DFT results

linear response in r2SCAN run on AuTl2 [I4/mcm] finished: electron-phonon coupling λ = 1.06
DFT-r2SCAN run on La₂ReO₅ [#87] finished: volume = 15.1 Å³/atom
r2SCAN+rVV10 run on cesium metaarsenite [#40] finished: density = 4.14 g/cm³, energy above competing phases = 24 meV/atom, cohesive energy = 4.03 eV/atom
r2SCAN+rVV10, from the optical spectrum run on tetragonal molybdenum disilicide finished: plasma energy of the free electrons = 2.33 eV
DFT-HSE06 run on Li₄Ca₃Si₂N₆ [#12] finished: computed band gap = 3.52 eV
DFT-r2SCAN run on RbRh₂TaO₆ [#148] finished: computed band gap = 2.03 eV
r2SCAN+rVV10 run on NaTl₃Se₄ [#66] finished: formation energy = -0.52 eV/atom
DFT-r2SCAN run on PbBi2MgTe5 [P3m1] finished: formation energy = -0.48 eV/atom
DFT-r2SCAN run on SrSiF6 [Fm-3m] finished: formation energy = -3.77 eV/atom
a learned potential, Reuss's bound at 300 K, on a structure that the potential relaxed and DFT didn't run on La₃Tl₄Ge [#140] finished: Reuss bulk modulus at 300 K by a learned potential = 61.4 GPa
r2SCAN+rVV10 run on Sb₂SiS₃F₄ [#157] finished: formation energy = -1.81 eV/atom
r2SCAN+rVV10 run on bismuth telluride [#164] finished: volume = 35.7 Å³/atom [experiment: Bi2Te3 (R-3m): volume = 33.87 Å³/atom (diffraction)]
DFT-HSE06 run on beta-zinc pyrophosphate finished: computed band gap = 5.94 eV
DFT-r2SCAN run on potassium azide [#10] finished: electronic permittivity = 2.39, lowest optical vibration at Γ = 87 cm⁻¹, highest vibration at Γ, with the longitudinal shift = 2233 cm⁻¹ [experiment: KN3 (I4/mcm): electronic permittivity = 2.3]
DFT-r2SCAN run on CaMgPt2 [P4/mmm] finished: formation energy = -0.81 eV/atom
r2SCAN+rVV10 run on NaSmSe₂ [#166] finished: density = 5.26 g/cm³, energy above competing phases = -117 meV/atom